formula	space group	system	method	remark	result	lab value
CuIrCa₂C	P4/mmm, #123	-	PET-OMat-S (machine-learned potential)	-	average volume per atom 19.9 A^3/atom	-
LuKO₂	P6₃/mmc, #194	-	r2SCAN meta-GGA	-	reciprocal of the direction-averaged inverse hole effective mass 1.303 mₑ	-
Si7C	Pmm2	+1.2% uniaxial strain along [010]	HSE06 hybrid DFT	doubtful: the run may have ended in a false, metastable or unconverged electronic or spin state	calculated band gap 0.00 eV	-
In₄NPSb₂	I4̄, #82	-	SG4	-	highest phonon frequency at q = 0 for the cell used in the calculation 473.7 1/cm	-
SnCd₃	Pm3̄m, #221	-	r2SCAN meta-GGA	-	formation energy 0.09 eV/atom	-
In₂BP₂Sb	P3m1, #156	-	DFT (PBEsol)	-	calculated density 5.083 g/cm^3; mean NN distance 2.387 Å; a-axis lattice constant 3.951 Å; unit cell dimension c 10.25 Å; average nearest-neighbor distance at the 4-coordinate B site 2.315 Å	-
TiTlAuAg₂Te₄	P4̄2m, #111	-	HSE06 hybrid DFT	without LO-TO splitting	highest Γ-point phonon frequency 270 1/cm	-
In6N2P2SbAs	P1	-	DFT (PBEsol)	-	lowest Γ-point phonon frequency excluding acoustic modes (imaginary reported as negative) 45.69 1/cm	-
AlGa₂NP₂	I4̄m2, #119	[001] axis strained uniaxially by +3%	PBEsol+D3(BJ)	-	calculated min. direct gap 0.406 eV	-
AuPdSb₂	P3̄m1, #164	-	r2SCAN+SOC	-	formation energy -0.23 eV/atom	-
CaMgBiH	P4/nmm	-	DFT (PBEsol)	-	bulk modulus K 40 GPa	-
zinc-blende GaSb	F4̄3m, #216	+6.75% shear, axes [110] and [001]	BLYP	-	calculated band gap 0.00 eV	unstrained GaSb (F-43m): band gap = 0.73 eV (298 K)
Cr₃Ta₄	P6/mmm, #191	-	HSE06 hybrid DFT	without LO-TO splitting	highest Γ-point phonon frequency 308 1/cm	-
TiAuAl	F-43m	-	RPA@r2SCAN	-	formation energy -0.42 eV/atom	-
Cu₄AgTi	F4̄3m, #216	-	EAM (force field)	-	G_Hill 46.93 GPa; E_Hill 123.8 GPa; elastic stiffness coefficient c11 158.3 GPa; elastic stiffness coefficient c12 91.20 GPa; elastic stiffness coefficient c44 58.76 GPa; ν (Hill average) 0.318	-
CoIrZrMg	F4̄3m, #216	-1.5% (110) biaxial strain	PBEsol+DMFT	-	maximum long-time d-shell magnetic moment in the paramagnetic phase 0.216 μ_B; maximum short-time (τ = 0) d-shell moment 1.426 μ_B; QP mass enhancement 1.432	-
SnIn	P4/mmm, #123	+2% strain along [100], no Poisson relaxation	HSE06 hybrid DFT	doubtful	total energy per atom referenced to zero strain 3.009 meV atom⁻¹	-
B₃As₂Sb	I4̄m2, #119	-	MS2	-	calculated band gap 1.14 eV	-
Cu2NiCo	P4/mmm	-	PBEsol+SOC	-	magnetic moment per atom 0.56 μ_B/atom	-
tetragonal rutile VO₂	-	+1.5% (110) biaxial strain	SevenNet-0 (machine-learned potential)	-	average volume per atom 10.6 A^3/atom	unstrained VO2 (P42/mnm): volume = 9.77 Å³/atom (diffraction)
Cu₃Ni	P4/mmm, #123	-	HSE06 hybrid DFT	-	N(E) within ~0.2 eV of EF 0.318 states/eV per atom; average Fermi velocity 8.689 10⁵ m/s	-
Ca4PI5	C2/m	-	DFT-LDA	doubtful	CBM effective mass 0.50 mₑ	-
PdCu₄La	F4̄3m, #216	-	HSE06 hybrid DFT	-	formation energy -0.33 eV/atom	-
Ni₃Ir	Pm3̄m, #221	-	DFT (PBEsol)	-	average volume per atom 11.3 A^3/atom	-